Computed values

crystal & symmetry & case & method & remark & volume [Å³/atom] & experiment \\
\hline
TiMo$_{2}$Al & Fm$\bar{3}$m, #225 & - & MACE-MPA-0 (machine-learned potential) & - & 15.3 & - \\
zinc-blende iron mononitride & - & under an applied pressure of 6 GPa & LDA & doubtful & 8.7 & FeN (F-43m) at ambient pressure: volume = 9.99 Å³/atom (diffraction) \\
ordered chalcopyrite zinc tin phosphide & - & ε_[001] = -1.5%, uniaxial & PBEsol & - & 22.2 & - \\
Cd$_{3}$SeTe$_{2}$ & Imm2, #44 & biaxially strained by +1.5% in the (010) plane & r²SCAN+rVV10 & - & 33.0 & - \\
Ga$_{7}$CCl$_{12}$ & R$\bar{3}$, #148 & - & PET-MAD-S 1.6 (machine-learned potential) & - & 21.1 & - \\
AlCu & P$\bar{1}$, #2 & - & EAM (force field) & - & 13.4 & AlCu (C2/m): volume = 14.03 Å³/atom (diffraction) \\
Li2PbNBi & P4mm & - & vdW-DF-cx & - & 19.2 & - \\
ordered PbZr$_{0.5}$Ti$_{0.5}$O$_{3}$ & P4mm, #99 & biaxially strained by +2.4% in the (001) plane & SevenNet-l3i5 (machine-learned potential) & - & 14.3 & - \\
copper(I) sulfide & Fm$\bar{3}$m, #225 & - & PET-OMat-S+D3(BJ) (machine-learned potential) & - & 13.6 & Cu2S (P43212): volume = 15.02 Å³/atom (diffraction) \\
ordered Ga$_{0.75}$Al$_{0.25}$Sb & Amm2, #38 & ε_[010] = +1%, uniaxial & PBE & - & 30.5 & - \\
ordered Ge$_{0.75}$Sn$_{0.25}$ & P$\bar{3}$m1, #164 & biaxially strained by +1.6% in the (0001) plane & SevenNet-l3i5 (machine-learned potential) & - & 27.1 & - \\
Ga$_{3}$As$_{2}$Sb & Imm2, #44 & biaxially strained by -2% in the (100) plane & MACE-MPA-0+D3(BJ) (machine-learned potential) & - & 24.0 & - \\
ZrNb$_{2}$Mo$_{3}$N$_{6}$ & P3m1, #156 & - & PET-OMAD-S (machine-learned potential) & - & 10.4 & - \\
Y$_{4}$AlN$_{5}$ & R$\bar{3}$m, #166 & - & MACE-MPA-0 (machine-learned potential) & - & 13.5 & - \\
lanthanum vanadite & R$\bar{3}$c, #167 & - & PBEsol & - & 11.8 & LaVO3 (Pnma): volume = 12.08 Å³/atom (diffraction) \\
Hf$_{3}$Nb$_{2}$N$_{5}$ & R$\bar{3}$m, #166 & ε_[1$\bar{1}$00] = -1%, uniaxial & PET-OMat-S (machine-learned potential) & - & 11.4 & - \\
sulvanite-type copper tantalum selenide & - & - & LDA & - & 21.1 & - \\
MnFe6Pt & P4/mmm & - & PBE & - & 12.4 & - \\
CaMn$_{2}$SbBi & P3m1, #156 & - & PET-OMat-S (machine-learned potential) & - & 27.3 & - \\
PbZr$_{3}$O$_{4}$Cl$_{6}$ & Fm$\bar{3}$m, #225 & under an applied pressure of 12 GPa & PET-MAD-S 1.6 (machine-learned potential) & - & 15.6 & - \\
Ba$_{2}$SrZr$_{3}$O$_{9}$ & P4/mmm, #123 & - & r2SCAN & - & 14.7 & - \\
PbTiO$_{2}$Te & P4mm, #99 & - & SevenNet-l3i5 (machine-learned potential) & - & 20.1 & - \\
Ru$_{2}$Ni & P4/nmm, #129 & - & r2SCAN & - & 12.6 & - \\
wurtzite CdS & P63mc & +0.8% biaxial strain in the (0001) plane & Stillinger-Weber (force field) & - & 25.1 & unstrained CdS (P63mc): volume = 25.12 Å³/atom (diffraction) \\